* RuTiSrBaO6 (space group F-43m), +1.5% uniaxial deformation along [111]: r²SCAN average volume per atom 12.5 Å³/atom
* Y2Fe2In (space group Cmmm): r²SCAN average volume per atom 20.7 Å³/atom
* Ni4PdCo2Mn (space group Pmmm): MACE-MPA-0 (machine-learned potential) average volume per atom 11.8 Å³/atom
* ZnTe (space group P6422), -2.4% (11-20) biaxial strain: GGA-PBEsol average volume per atom 24.5 Å³/atom; vs measured: unstrained ZnTe (F-43m): volume 28.22 Å³/atom (diffraction)